At the DFT-PBEsol level, a N dopant on an O site (site 2 of 4) in ZrSi3O8 in C2 (1 in 16) shows a cell parameter along the b axis of 7.666 Å, a unit-cell parameter c of 7.536 Å, an average distance from the dopant site to its 2 nearest neighbors of 1.698 Å and a volumetric strain based on volume per atom of 1.968 %.
According to DFT-PBEsol, Cl substituting for O (2-fold site) in ZnWO4 in P2/c (1 in 16) has a substitution energy E_sub of 3.31 eV.
At the DFT-PBEsol level, the (110) face of CaB6 (calcium hexaboride) in Pm-3m (14.7 Å film) (remark: doubtful: it includes the strain energy of another functional's geometry) shows a surface energy γ of 3.11 J m⁻².
In experiments on CuY (Pm-3m), the C11 is 113.4 GPa (300 K, experiment quoted from Morris et al. 2004), the C12 is 48.4 GPa (300 K, experiment quoted from Morris et al. 2004) and the C44 is 32.3 GPa (300 K, experiment quoted from Morris et al. 2004). According to PET-MAD-S 1.6 (machine-learned potential), CsCl-type CuY has a polycrystalline shear modulus in the Voigt-Reuss-Hill approximation of 32.78 GPa, an isotropic Young's modulus in the Voigt–Reuss–Hill (VRH) scheme of 85.08 GPa, a stiffness matrix element C11 of 117.4 GPa, a stiffness matrix element C12 of 46.55 GPa and a stiffness matrix element C44 of 31.12 GPa.